Computed values

Calculations on the mercury magnesium zinc selenide Hg2MgZnSe4 (I-4) with OFR2 yield a formation enthalpy of -0.62 eV per atom.
Calculations on a B substitutional on S in gallium sulfide GaS (R-3m) (1 in 14) with r²SCAN+D3(BJ) yield an a of 3.611 angstrom, a lattice parameter c of 22.60 angstrom and a relative variation of the volume per atom of -1.308 %.
Calculations on a neutral vacant Zn site in strontium zinc oxide Sr2ZnO3 (Immm) (30-atom cell) with GW (G₀W₀@HSE06) (remark: doubtful) yield a theoretical width of the largest electronic gap close to EF of 1.923 eV and a theoretical HOMO-LUMO gap of 1.923 eV.
Calculations on the (110) Cs2ThH2S4 surface (P-1) (9.8 Å film) with GGA-PBEsol yield an EA of 2.09 eV.
Calculations on In2GaTe2Se (C2) with TM yield a mean density of states in a window of roughly ±0.4 eV centred on EF of 0.390 states/eV per atom.
Calculations on Ta2MoGe2Si4 (C2) with MACE-MPA-0 (machine-learned potential) yield a lowest q = 0 optical phonon frequency ν_opt (minus sign if imaginary) of 119.5 cm⁻¹.
With PBEsol+D3(BJ), we obtain for the lithium magnesium indium oxide LiMgInO3 (Imm2) a theoretical minimum direct energy gap of 2.880 eV.
With r²SCAN, we obtain for the nickel silicide NiSi (Pmmn) an a of 2.948 angstrom, a unit cell dimension b of 3.284 angstrom and a lattice parameter c of 4.671 angstrom. Experimentally, it has a = 3.027 Å (powder XRD, on the paper's own axes).
With GGA-PBEsol, we obtain for a neutral N interstitial in Ti5Si3O (P63/mcm) (36-atom cell, from the pure elements) an E_f of -0.20 eV.
Calculations on neutral Ga on the Sb site (site 2 of 3) in Ga4AlAs2Sb3 (Cm) (30-atom cell) with LAK yield a theoretical width of the largest electronic gap close to EF of 0.732 eV and a theoretical HOMO-LUMO gap of 0.000 eV.
Calculations on the (100) intermetallic Ag5Cu2 surface (C2/m) (14.2 Å film) with r²SCAN yield a mean NN distance of 2.643 angstrom, a film thickness measured between the outermost atomic centers of 13.61 angstrom and a shortest nearest-neighbor distance of 2.495 angstrom.
Calculations on the strontium rhodium gold carbide Sr2RhAuC (P4/mmm) with PET-OMat-S (machine-learned potential) yield a Voigt–Reuss–Hill shear modulus of 28.50 GPa, a Young's modulus (Voigt–Reuss–Hill average) of 73.94 GPa, an elastic constant C11 of 98.69 GPa, an elastic constant C12 of 19.17 GPa, an elastic constant C13 of 25.61 GPa and an elastic constant C33 of 261.7 GPa.
With optPBE-vdW, we obtain for intermetallic La5YIn6 (C2/m) a mean density of states in a window of roughly ±0.4 eV centred on EF of 0.777 states/eV per atom.
Calculations on a Hf substitutional on Ti in TiSi2C3 (P3m1) (1 in 9) with mBJ yield a theoretical width of the largest electronic gap close to EF of 1.502 eV and a theoretical HOMO-LUMO gap of 1.502 eV.
With BEEF-vdW, we obtain for intermetallic TiPtNiZn (I-4m2) (remark: doubtful: the average over energy may be far from the value at the Fermi level itself, and can even change the other way) a mean density of states in a window of roughly ±0.4 eV centred on EF of 0.698 states/eV per atom.
With GGA-PBEsol, we obtain for a (110) film of Al2SbBi (about 9 Å thick, with As for the outermost Bi) a theoretical minimum direct energy gap of 0.936 eV.